First-principles data

## TbPO4 (I41/amd)
vdW-DF2 results
unit-cell edge length a: 7.049 Å
unit-cell parameter c: 6.200 Å
measured: a = 6.941, c = 6.07 Å (diffraction)

## Ni2TaAl (Fm-3m)
HSEsol results
E_f: -0.51 eV per atom

## CdGeP2 chalcopyrite
BEEF-vdW results
V/N: 23.4 Å^3/atom
measured: volume = 22.15 Å³/atom (diffraction)

## TlTaS3 (Pnma)
vdW-DF2 results
E_f: -0.97 eV per atom

## rock-salt LiBr (Fm-3m)
r²SCAN+D3 results
bulk modulus B: 30 GPa
measured: bulk modulus = 24.1 GPa (ultrasonic)

## fluorite CeO2
r²SCAN+D3 results
high-frequency relative permittivity: 6.91
measured: electronic permittivity = 5.31 (single crystal, transmissivity and reflectivity)

## zinc-blende CdSe (F-43m)
HSEsol results
bulk modulus B: 55 GPa
measured: CdSe (P63mc): bulk modulus = 53 GPa

## alpha-Mg3Bi2 (P-3m1)
vdW-DF-cx results
bulk modulus B: 39 GPa
measured: bulk modulus = 37 GPa (trigonal CaAl2Si2-type, 300 K, equation of state fit to powder XRD)